| formula | symmetry | system | theory | V/N [Å3/atom] | observed |
|---|---|---|---|---|---|
| MnFeIr2Co2Ga2 | P-4m2 | - | PBEsol | 12.5 | - |
| Cs$_2$AuBi | Cmcm | - | r2SCAN | 44.7 | - |
| Cd$_2$MnPN$_4$ | Fmm2 | - | HSE06 | 12.4 | - |
| HfTi$_2$SSe$_5$ | P3m1 | - | r2SCAN+D3(BJ) | 22.5 | - |
| C$_3$H$_9$ClSi | P2$_1$/m | at a pressure of 2 GPa | rVV10 | 9.3 | C3H9ClSi (P21/m) at ambient pressure: volume 11.72 Å³/atom (157 K, diffraction) |
| ordered Nb$_3$Mo$_{0.25}$W$_{0.75}$ | I4/mmm | -0.5% (001) biaxial strain | PBEsol | 16.8 | - |
| Sb2Te3 | I41md | - | PBEsol | 33.5 | Sb2Te3 (R-3m): volume 31.24 Å³/atom (diffraction) |
| Hf$_2$SnS$_5$Se | P3m1 | - | rev-vdW-DF2 | 22.8 | - |
| MgSc$_3$Pt$_2$ | P4/mmm | - | r2SCAN | 19.3 | - |
| SrIn | P6$_3$/mmc | - | PBEsol | 39.3 | - |
| Zn2AgGaSe4 | Amm2 | - | MACE-MPA-0 (machine-learned potential) | 25.4 | - |
| NaHTe | P4/nmm | - | SevenNet-l3i5+D3(BJ) (machine-learned potential) | 23.3 | - |
| RhAg$_3$Pd$_2$ | P4/mmm | - | MACE-MPA-0 (machine-learned potential) | 16.4 | - |
| Ta7Ni | I4/mmm | - | PBEsol | 16.8 | - |
| YPd$_2$Al | P6$_3$/mmc | - | PBEsol | 18.3 | - |
| ordered SnSe$_{0.5}$S$_{1.5}$ | Pmc2$_1$ | - | LDA | 21.9 | - |